Simulation summary

Within HSEsol, spinel MnRh<sub>2</sub>O<sub>4</sub> (remark: not the ground state; doubtful: the step to a band edge, which was taken from another method's bands, may not hold here) is found to have a calculated band gap of 2.8 eV. Within MS2, a 2D sheet of WMoTe<sub>4</sub> is found to have a work function of 4.5 eV. orthorhombic Ni<sub>3</sub>Fe (space group Pmmn, orthorhombic) was studied in EAM (force field), where its average volume per atom equals 11 A^3/atom. In experiments on Ni3Fe (Pm-3m), the volume is 11.14 Å³/atom (diffraction). Within PET-OMat-S (machine-learned potential), a neutral Au vacancy in Au (space group Fm-3m) (27-atom cell, from the pure elements) is found to have a defect formation enthalpy ΔH<sub>f</sub> of 0.2 eV. In experiments on Au (fcc, Fm-3m), the vacancy formation energy is 0.98 eV. Within LDA, a neutral In vacancy (site 5 of 6) in triclinic In<sub>6</sub>AlPAs<sub>6</sub> (space group P1, triclinic) (28 atoms per supercell, pure elements as reference) (remark: doubtful: it includes the strain energy of another functional's geometry) is found to have a defect formation enthalpy ΔH<sub>f</sub> of 3.7 eV. A neutral Nb vacancy in orthorhombic Ti<sub>2</sub>NbN<sub>3</sub> (space group Immm, orthorhombic) (30-atom supercell) was studied in PBEsol, where its density of electronic states g(E) within roughly 0.4 eV on either side of the Fermi level equals 0.401 states/eV per atom. IrPtSi2 (space group Pmc21) was studied in PBEsol, where its calculated band gap equals 0.0 eV. Within PBE+D3(BJ), monoclinic HfSn<sub>3</sub>Se<sub>2</sub>S<sub>6</sub> (space group C2/m, monoclinic) is found to have an average volume per atom of 23 A^3/atom.